Simulation summary

tetragonal TiSi₅N₈ [I4̄] by PBEsol => D_calc 3.533 g/cm³, avg. NN distance rNN 1.754 Å, unit cell dimension a 6.565 Å, unit cell dimension c 6.552 Å, mean bond length between the Ti site and its 4 nearest neighbours 1.881 Å
trigonal InCu₂LuO₄ [P3̄m1] by PBE => D_calc 6.843 g/cm³, avg. NN distance rNN 1.936 Å, unit cell dimension a 3.416 Å, unit cell dimension c 11.55 Å
cubic Ru₂TaTi [Fm3̄m] by PBE => D_calc 11.68 g/cm³, avg. NN distance rNN 2.710 Å, unit cell dimension a 6.258 Å, mean bond length between the Ta site and its 8 nearest neighbours 2.710 Å
C14 ZrMn2 [P63/mmc] by PBEsol => D_calc 8.073 g/cm³, avg. NN distance rNN 2.556 Å, unit cell dimension a 4.858 Å, unit cell dimension c 8.096 Å, mean bond length between the Zr site and its 16 nearest neighbours 2.897 Å [measured: a = 5.039, c = 8.25 Å (powder, X-ray diffraction)]